PBEsol run on CsCl-type CdAg, with the lattice vectors of MgAg (remark: without LO-TO splitting) finished: ω_max(Γ) = 146 cm⁻¹
LDA run on rhombohedral Zr3Si3N8 [No. 146], (0001) in-plane biaxial strain of -1.5% finished: directional harmonic mean hole mass ⟨1/mh*⟩⁻¹ = 1.407 m_0
PBEsol run on EuPbSeTe [R3m], +0.75% biaxial strain in the (0001) plane finished: mean atomic volume = 30.9 Å³ per atom
LDA run on rhombohedral B5P3N2 [No. 160] finished: directional harmonic mean hole mass ⟨1/mh*⟩⁻¹ = 0.328 m_0
PBE0@PBE run on cubic MgO [No. 225], ε_[111] = -2.4%, uniaxial finished: calculated VBM–CBM gap = 7.60 eV; vs expt.: unstrained MgO (Fm-3m): band gap 7.77 eV
PBEsol run on rhombohedral In3Sc2N5 [No. 166] finished: lowest zone-centre optic mode frequency (negative when imaginary) = 77.33 cm⁻¹
PBEsol run on cubic Cs3Sr [No. 221] finished: lowest zone-centre optic mode frequency (negative when imaginary) = 32.38 cm⁻¹
GFN1-xTB (tight binding) run on Al2PAs [P3m1], +2% biaxial strain in the (0001) plane finished: lowest zone-centre optic mode frequency (negative when imaginary) = 70.47 cm⁻¹
PBE run on trigonal Co2NiGe6 [No. 164] finished: density = 7.345 g/cm3, mean nearest-neighbor separation = 2.445 angstrom, lattice constant a = 4.015 angstrom, unit-cell parameter c = 9.917 angstrom, mean distance between the Ge site and its first-shell neighbors = 2.591 angstrom
LDA run on trigonal Pt2Se3Te [No. 164] finished: mean density of states in a window of roughly ±0.4 eV centred on EF = 0.335 states/eV per atom
bond-order (force field) run on cubic ZnCd3Te4 [No. 215], ε_[110] = -2.4%, uniaxial finished: lowest zone-centre optic mode frequency (negative when imaginary) = 67.92 cm⁻¹
PET-OMAD-S+D3(BJ) (machine-learned potential) run on monoclinic Mg2CaCl6 [No. 12] finished: bulk modulus B = 24 GPa
LDA run on tetragonal GdBi2O4Br [No. 123] finished: maximum spin magnetic moment on a single atom = 6.963 Bohr magnetons
rev-vdW-DF2 run on ilmenite-type CaSnO3 finished: calculated direct gap Eg,dir = 3.005 eV
PBE run on tetragonal AuGaS2 [No. 129] (remark: doubtful) finished: mean density of states in a window of roughly ±0.2 eV centred on EF = 0.243 states/eV per atom
PBEsol run on monoclinic CoNiAl2 [No. 10], (010) in-plane biaxial strain of +0.75% finished: mean atomic volume = 12.2 Å³ per atom
PBEsol run on tausonite (SrTiO3), (001) in-plane biaxial strain of +4.5% finished: density = 4.829 g/cm3, mean nearest-neighbor separation = 2.133 angstrom, smallest first-neighbour distance of strontium = 2.787 angstrom, longest center-to-vertex distance in the Sr coordination polyhedron = 2.879 angstrom, out-of-plane strain normal to (001) = -2.286 %; vs expt.: unstrained SrTiO3 (cubic, Pm-3m): density 5.116 g/cm³ (single crystal, 293 K)
PBE run on Li2BC2 [I4/mmm] finished: formation energy per atom = 0.70 eV atom⁻¹
PET-OMat-S (machine-learned potential) run on trigonal ScAlSb2 [No. 156] finished: single-crystal elastic constant C44 = 5.13 GPa, Poisson's ratio from the Hill-averaged bulk and shear moduli = 0.399, isotropic aggregate VP = 3.720 km/s, polycrystalline shear wave velocity = 1.526 km/s, Debye temperature derived from elastic moduli = 160.1 K
PBEsol run on monoclinic HfTi3O8 [No. 8] finished: lattice constant a = 12.41 angstrom, cell parameter along the b axis = 3.796 angstrom, unit-cell parameter c = 6.632 angstrom, density = 4.995 g/cm3, mean nearest-neighbor separation = 1.870 angstrom, cell angle beta (conventional cell) = 106.7 deg
PBE run on scheelite-type SrMoO4 [No. 88], shear strain of +3% between the [001] and [110] directions finished: mean nearest-neighbor separation = 1.917 angstrom, smallest first-neighbour distance of oxygen = 1.783 angstrom, longest center-to-vertex distance in the O coordination polyhedron = 1.786 angstrom
PBE run on HfZr2Ti2N5 [C2/m], +1% biaxial strain in the (001) plane finished: mean density of states in a window of roughly ±0.2 eV centred on EF = 0.410 states/eV per atom, strain energy per atom = 3.428 meV atom⁻¹, average in-plane stress (σxx + σyy)/2 (tensile > 0) = 5.002 GPa
PBEsol run on triclinic PtSn3P2 [No. 1] finished: mean atomic volume = 22.6 Å³ per atom
PBEsol run on galena (PbS) [No. 225], ε_[110] = +3%, uniaxial finished: mean atomic volume = 26.0 Å³ per atom; vs expt.: unstrained PbS (Fm-3m): volume 25.86 Å³/atom (120 K, diffraction)
r2SCAN run on rhombohedral Ge3Si [No. 166], (0001) in-plane biaxial strain of +1.5% finished: mean atomic volume = 22.7 Å³ per atom
GFN1-xTB (tight binding) run on β-Cu2HgI4 [No. 121], ε_[110] = -2.4%, uniaxial finished: calculated direct gap Eg,dir = 2.733 eV; vs expt.: Cu2HgI4 (I-42m): band gap 1.96 eV (film, optical measurement)
PBEsol run on monoclinic Ge2HfN4 [No. 6] finished: mean atomic volume = 13.8 Å³ per atom
SCAN run on TaVS5 [Pm] finished: magnetic moment = 0.01 μB per atom
PBE run on Cs2PbZnBr6 [Pmm2] finished: mean atomic volume = 36.8 Å³ per atom
PBE+U run on orthorhombic KNaNiF4 [No. 42] finished: maximum spin magnetic moment on a single atom = 1.779 Bohr magnetons
PET-OMAD-S (machine-learned potential) run on MoS2, sheet, -1% uniaxial strain along a shortest lattice vector finished: lowest zone-centre optic mode frequency (negative when imaginary) = 264.5 cm⁻¹
HSE06 run on B20 CoGe finished: calculated VBM–CBM gap = 0.00 eV; vs expt.: band gap 0 eV (metallic, no gap)